Simulation summary

When Cd₂PbSeTe₂ (#156) (external pressure of 1 GPa) is calculated with SCAN+rVV10, the hole eff. mass (directional harmonic avg.) is 0.322 m0.

We ran r2SCAN on rhombohedral CuLaO₃ (-0.5% (0001) biaxial strain) and found that its cell parameter a is 5.466 angstrom, its cell length c is 13.23 angstrom, its mass density is 7.292 g/cm³, its nearest-neighbor distance averaged over all atoms is 2.048 angstrom, its smallest first-neighbour distance of lanthanum is 2.472 angstrom and its longest La–neighbour distance in the first coordination sphere is 2.724 angstrom. In experiments on unstrained CuLaO3 (trigonal, R-3c), a = 5.499, c = 13.217 Å.

We ran vdW-DF-cx on CdPt₂Sc (#123) and found that its electronic DOS in a window of about ±0.2 eV centered on the Fermi energy is 0.290 states/eV per atom and its Fermi velocity averaged over the Fermi surface is 7.286 10⁵ m/s.

When scheelite-type BaMoO4 (I41/a) (-3% biaxial strain in the (001) plane) is calculated with B3PW91, the computed band gap is 6.1 eV. Experimentally, unstrained BaMoO4 (scheelite, I41/a) has an optical gap of 4.3 eV (powder, solid-state synthesis at 900 C, crystallite size 154 nm, UV-Vis absorption).

We ran HSE06 on InBAs2 (P3m1) (remark: doubtful: it includes the strain energy of another functional's geometry) and found that its E_f is 0.2 eV per atom.

We ran PBEsol+D3(BJ) on NbCs₃Se₂Te₂ (#42) and found that its conduction-band effective mass is 0.91 m0.

When SnCuAuTe₃ (#11) (in the AgCuSnTe₃ lattice) is calculated with PBEsol, the electronic DOS in a window of about ±0.4 eV centered on the Fermi energy is 0.461 states/eV per atom.

When Cu4FeAl5 (P4/mmm) is calculated with WC, the electronic DOS in a window of about ±0.2 eV centered on the Fermi energy is 0.248 states/eV per atom.

We ran OFR2 on AgPtF₆ (#12) (remark: doubtful: it includes the strain energy of another functional's geometry) and found that its relative total energy (R-3 phase taken as zero) is 23.17 meV/atom.

We ran TM on Cd₂AgV (#123) and found that its V/N is 18 Å^3/atom.

When Ca2V2N3 (C2/m) is calculated with PBEsol, the electronic DOS in a window of about ±0.2 eV centered on the Fermi energy is 0.370 states/eV per atom.

We ran BEEF-vdW on Al₃CuCo₂ (#123) (-0.75% (100) biaxial strain) and found that its V/N is 12 Å^3/atom.

We ran SevenNet-l3i5 (machine-learned potential) on PdIrNi₄Ge₂ (#115) and found that its GH is 33.27 GPa, its Hill Young's modulus EH is 93.94 GPa, its elastic stiffness constant C11 is 199.8 GPa, its elastic stiffness constant C12 is 160.5 GPa, its elastic stiffness constant C13 is 168.7 GPa and its elastic stiffness constant C33 is 207.8 GPa.

When Cl (#64) is calculated with rev-vdW-DF2, the relative total energy (I-43m phase taken as zero) is -138.3 meV/atom.

We ran HSE06+D3(BJ) on CuO2F (C2221) (-3% biaxial strain in the (001) plane, other dimensions held) (remark: doubtful) and found that its computed minimum direct band gap is 0.883 eV.

We ran Stillinger-Weber (force field) on Hg₂Cd₆Se₅Te₃ (#156) and found that its V/N is 30 Å^3/atom.

When CuCrBa₄F₁₂ (#12) is calculated with r2SCAN, the cell parameter a is 5.993 angstrom, the b lattice parameter is 15.65 angstrom, the cell length c is 5.990 angstrom, the mass density is 5.276 g/cm³, the nearest-neighbor distance averaged over all atoms is 2.212 angstrom and the ∠(a, c) of the conventional cell is 90.00 °.

When Cr3Si-type Nb₃Si (+1.2% (111) biaxial strain) is calculated with vdW-DF2, the R(589 nm) is 58.74 %, the index of refraction n for 589 nm light is 3.791, the extinction coefficient at 589 nm is 3.715, the index of refraction n for 193 nm light is 1.934 and the extinction coefficient at 193 nm is 2.788.

When LuBa₂O₃F (#129) is calculated with r2SCAN, the E_f is -3.5 eV per atom.

We ran MACE-MPA-0 (machine-learned potential) on InFeY (#12) (external pressure of 8 GPa) and found that its V/N is 20 Å^3/atom.

We ran r2SCAN on rock salt HgSe (initial structure: rock salt) and found that its V/N is 24 Å^3/atom. Experiment gives HgSe (F-43m) a volume of 28.15 Å³/atom (diffraction).

We ran r2SCAN on LiBa₂O₂F (#166) and found that its conduction-band effective mass is 0.57 m0.

When TlSrO₃ (#221) is calculated with PBEsol, the Poisson's ratio (Voigt–Reuss–Hill average) is 0.315, the longitudinal acoustic velocity (polycrystalline average) is 4.838 km/s, the polycrystalline shear wave velocity is 2.516 km/s and the Debye temperature ΘD from the average sound velocity is 339.9 K.

When PtNa₂O₃ (#12) is calculated with PBEsol, the static dielectric constant ε0 is 10.

We ran r2SCAN on Zn₂BaAs₂ (#164) (-1% (0001) biaxial strain) and found that its cell parameter a is 4.239 angstrom, its cell length c is 7.635 angstrom, its mass density is 5.840 g/cm³, its nearest-neighbor distance averaged over all atoms is 2.691 angstrom, its smallest first-neighbour distance of zinc is 2.546 angstrom and its longest Zn–neighbour distance in the first coordination sphere is 2.593 angstrom.

When In₂Fe (#70) is calculated with PBEsol+DMFT (remark: not the ground state), the largest screened d-shell local moment in the paramagnetic phase is 1.341 Bohr magnetons and the instantaneous d-shell moment (maximum over sites) is 2.156 Bohr magnetons.

We ran LDA on CoCuGe (#189) and found that its electronic DOS in a window of about ±0.2 eV centered on the Fermi energy is 0.424 states/eV per atom.

When Sn₅S₂SeTe₂ (#166) (external pressure of 2 GPa) is calculated with r2SCAN, the relative volume change is -3.579 %.

When Ni₆CoZr (#123) is calculated with MN15-L, the electronic DOS in a window of about ±0.2 eV centered on the Fermi energy is 0.916 states/eV per atom, the spin polarization P close to the Fermi level is -80.99 % and the highest spin magnetic moment among all atomic sites is 2.359 Bohr magnetons.

When a 2D form of Sn₂SeTe is calculated with r²SCAN-L, the ionization energy is 4.2 eV.

We ran PBEsol on RuSrBa₂O₆ (#148) and found that its magnetization M is 0.2 Bohr magnetons per atom.

When half-Heusler InLiGe (#216) is calculated with r2SCAN, the V/N is 21 Å^3/atom.